Calculated properties

Crystal & Symmetry & Case & Functional & Remark & Computed band gap [eV] & experimental value \\
\hline
SnTiSr2O6 & I4/m, no. 87 & +3% uniaxial strain along [001] & mBJ & - & 3.35 & - \\
Hf2PbSiO8 & Pm, no. 6 & - & r2SCAN & - & 1.95 & - \\
ScB5N6 & Cm & - & rev-vdW-DF2 & - & 3.01 & - \\
CuPt-ordered In0.5Ga0.5As & - & -1% biaxial strain in the (0001) plane & WC+SOC & doubtful: so small a gap may close between the k-points & 0.04 & In0.5Ga0.5As (alloy): band gap 0.8 eV (polycrystal, 100 K, direct, n = 5e16 to 2.5e18 cm-3, photoconductivity) \\
MgSnO3 & Pm-3m & at 10 GPa & GW (G₀W₀@PBE) & - & 2.71 & MgSnO3 (phase not stated): optical gap 3.38 eV (film, direct allowed, spray-deposited from 1:1 Mg:Sn solution, annealed at 500 C, Tauc plot) \\
HfGe2Si3N8 & Cm, no. 8 & +2.4% uniaxial strain along [001] & HSE06@PBE & - & 2.69 & - \\
CsI & Fm-3m & +3% biaxial strain in the (111) plane & GW (G₀W₀@PBE) & - & 5.89 & unstrained CsI (B2 (CsCl-type), Pm-3m): band gap 6.3 eV \\
CsCl-type AlIr & - & - & RPBE & - & 0.00 & - \\
rock-salt CsCl & Fm-3m & - & GW (G₀W₀@PBE) & - & 7.55 & CsCl (Pm-3m): band gap 8.3 eV \\
CuPt-ordered In0.5Ga0.5P & R3m, no. 160 & +1.5% biaxial strain in the (0001) plane, other dimensions held & mBJ & - & 1.36 & unstrained In0.5Ga0.5P (CuPt-ordered, R3m): band gap 1.8 eV (298 K, spontaneously ordered sample, approximate value) \\
Hf9Zr & P-6m2 & - & r2SCAN & - & 0.00 & - \\
Bi3Sb3SeS2Te6 & - & sheet, +1.6% biaxial strain in its plane & PBEsol & - & 0.72 & - \\
Al3P2As & P3m1, no. 156 & +4.5% shear strain between [1-100] and [11-20] & LDA & - & 0.92 & - \\
Mo2WO6 & P3m1, no. 156 & - & PBE0@PBE & - & 1.88 & - \\
NiPtSi2 & Cc, no. 9 & - & PBE & - & 0.00 & - \\
NbTaLi2O6 & C2, no. 5 & - & WC & - & 3.74 & - \\